Pd2Si in P-62m, +0.75% uniaxial strain along [11-20] by DFT-r2SCAN => density of states N(E) averaged over approximately EF ± 0.2 eV 0.199 states/eV per atom, elastic strain energy 0.200 meV/atom, applied uniaxial stress (σ > 0 for tension) 0.656 GPa
Hf₂TiCrN₄ (hafnium titanium chromium nitride) in Pmm2, #25, +0.8% equibiaxial strain in (100) by DFT-PBEsol => density of states N(E) averaged over approximately EF ± 0.2 eV 0.386 states/eV per atom, spin polarization near the Fermi level 0.15 %, maximum local spin moment 2.146 μB, elastic strain energy 1.973 meV/atom, ⟨σ∥⟩ (tension positive) 4.348 GPa
BaMg2LaFe in P4/mmm by PBEsol+SOC => density of states N(E) averaged over approximately EF ± 0.2 eV 0.924 states/eV per atom
intermetallic Fe₅Co₃PtNi in P4mm, #99 by DFT (LDA) => density of states N(E) averaged over approximately EF ± 0.2 eV 0.933 states/eV per atom, spin polarization near the Fermi level -58.72 %, maximum local spin moment 2.682 μB
Au4In3Sn3 in P3m1 by BEEF-vdW (remark: doubtful) => density of states N(E) averaged over approximately EF ± 0.2 eV 0.315 states/eV per atom
L10 iron platinum in P4/mmm, #123 by DFT (LDA) => density of states N(E) averaged over approximately EF ± 0.2 eV 0.738 states/eV per atom, average Fermi velocity 4.552 10⁵ m/s, spin polarization near the Fermi level -13.65 %, maximum local spin moment 2.641 μB, E_MCA (positive: easy axis, negative: easy plane) 1.715 meV/atom, MAE per unit volume (positive for easy-axis anisotropy) 21.16 MJ/m³ [experiment: ordered moment 2.8 μB (for Fe, by neutron diffraction, on a bulk sample); FePt (L1_0, P4/mmm): magnetic anisotropy constant 7 MJ/m³ (uniaxial)]
Rh2Pd2SbAs in P4mm, -2% uniaxial strain along [110] by MS-B86bl => density of states N(E) averaged over approximately EF ± 0.2 eV 0.155 states/eV per atom
ScHf2In3 in Cmmm by MGGAC => density of states N(E) averaged over approximately EF ± 0.2 eV 0.716 states/eV per atom
intermetallic TiW₂Ga₃ in Cmmm, #65 by DFT-r2SCAN => density of states N(E) averaged over approximately EF ± 0.2 eV 0.531 states/eV per atom
Sr4RhAg3 in R-3m by DFT-r2SCAN => density of states N(E) averaged over approximately EF ± 0.2 eV 0.531 states/eV per atom, isotropic shear modulus μ (Hill approximation) 15.70 GPa, Young's modulus (Voigt–Reuss–Hill average) 41.13 GPa, C11 55.60 GPa, C12 27.31 GPa, C13 24.55 GPa
La₂Mo₂C₃ (lanthanum molybdenum carbide) in C2/m, #12 by optB88-vdW (remark: doubtful: the average over energy may be far from the value at the Fermi level itself, and can even change the other way) => density of states N(E) averaged over approximately EF ± 0.2 eV 0.428 states/eV per atom
GaCoF₆ (gallium cobalt fluoride) in R-3, #148, -0.75% uniaxial strain parallel to [0001] by v2-sregTM (remark: doubtful: the run may have ended in a false, metastable or unconverged electronic or spin state) => density of states N(E) averaged over approximately EF ± 0.2 eV 0.638 states/eV per atom
Li₃ScAs₂ (lithium scandium arsenide) in P-3m1, #164 by DFT-PBEsol => density of states N(E) averaged over approximately EF ± 0.2 eV 0.065 states/eV per atom, isotropic shear modulus μ (Hill approximation) 49.89 GPa, Young's modulus (Voigt–Reuss–Hill average) 117.4 GPa, C11 135.6 GPa, C12 29.02 GPa, C13 25.39 GPa
SnGeTe₃ in P-31m, #162, -3% equibiaxial strain in (0001) by MGGAC => density of states N(E) averaged over approximately EF ± 0.2 eV 0.269 states/eV per atom
intermetallic NbCo₂Al₅ in I4/mmm, #139 by vdW-DF2 => density of states N(E) averaged over approximately EF ± 0.2 eV 0.175 states/eV per atom
KCoBr₃ (potassium cobalt bromide) in P6₃/mmc, #194, spin-paired calculation by DFT-PBEsol => density of states N(E) averaged over approximately EF ± 0.2 eV 1.076 states/eV per atom, E − E(FM start) 368.6 meV per Co atom
intermetallic SrPdCoAl₅ in Imm2, #44 by r²SCAN+rVV10 => density of states N(E) averaged over approximately EF ± 0.2 eV 0.454 states/eV per atom
intermetallic MgGa in C2/m, #12 by DFT-r2SCAN => density of states N(E) averaged over approximately EF ± 0.2 eV 0.341 states/eV per atom, average Fermi velocity 11.29 10⁵ m/s
Rb2LiCdF6 in Fm-3m, -1% biaxial strain in the (001) plane by DFT-r2SCAN => density of states N(E) averaged over approximately EF ± 0.2 eV 0.725 states/eV per atom, elastic strain energy 0.950 meV/atom, ⟨σ∥⟩ (tension positive) -0.802 GPa
intermetallic Ru₇Pt in P4/mmm, #123 by DFT (LDA) => density of states N(E) averaged over approximately EF ± 0.2 eV 0.997 states/eV per atom
Zr₆GaP₂ (zirconium gallium phosphide) in P-62m, #189, -1.5% equibiaxial strain in (0001) by MVS => density of states N(E) averaged over approximately EF ± 0.2 eV 0.278 states/eV per atom
Li₅IrO₄ (lithium iridium oxide) in C2/m, #12 by DFT (LDA) => density of states N(E) averaged over approximately EF ± 0.2 eV 0.471 states/eV per atom, spin polarization near the Fermi level -86.83 %, maximum local spin moment 1.171 μB
Pt₃S₃TeSe₂ in Cm, #8, +1.6% (001) biaxial strain, out-of-plane dimension fixed by DFT-PBEsol => density of states N(E) averaged over approximately EF ± 0.2 eV 0.162 states/eV per atom, elastic strain energy 5.065 meV/atom, ⟨σ∥⟩ (tension positive) 2.421 GPa
In₂Ni₃As (indium nickel arsenide) in R-3m, #166, with the lattice vectors of Mg₂Ni₃As by DFT-PBEsol => density of states N(E) averaged over approximately EF ± 0.2 eV 0.480 states/eV per atom
FeSi in Pm-3m, +1% biaxial strain in the (111) plane by vdW-DF3-opt2 (remark: doubtful: the k-mesh, or the interpolation on it, may be too coarse) => density of states N(E) averaged over approximately EF ± 0.2 eV 0.356 states/eV per atom, average Fermi velocity 1.659 10⁵ m/s
LuNi4Ga2Al in R-3m, +1% biaxial strain in the (10-10) plane, other dimensions held by SG4 => density of states N(E) averaged over approximately EF ± 0.2 eV 0.487 states/eV per atom
intermetallic Pt₃Cu₄ in R3m, #160, pressurized to 3 GPa by DFT-r2SCAN => density of states N(E) averaged over approximately EF ± 0.2 eV 0.454 states/eV per atom
V₃Cr₃Ge₂ (vanadium chromium germanide) in Pmm2, #25, +4.5% shear deformation between [010] and [001] by DFT-r2SCAN => density of states N(E) averaged over approximately EF ± 0.2 eV 0.462 states/eV per atom, elastic strain energy 9.097 meV/atom, shearing stress (τ) 5.232 GPa
BaYCo2O5 in P4/mmm, spins alternating (001) planes by DFT-r2SCAN => density of states N(E) averaged over approximately EF ± 0.2 eV 0.624 states/eV per atom, maximum local spin moment 2.317 μB
HfTiGe in P4/nmm, +3% biaxial strain in the (110) plane, other dimensions held by DFT-r2SCAN => density of states N(E) averaged over approximately EF ± 0.2 eV 0.780 states/eV per atom, elastic strain energy 32.49 meV/atom, ⟨σ∥⟩ (tension positive) 9.368 GPa
Ti3SbTe6 in R-3 by DFT-PBEsol => density of states N(E) averaged over approximately EF ± 0.2 eV 0.718 states/eV per atom
intermetallic Nb₄Mn in I4/m, #87 by BEEF-vdW => density of states N(E) averaged over approximately EF ± 0.2 eV 0.918 states/eV per atom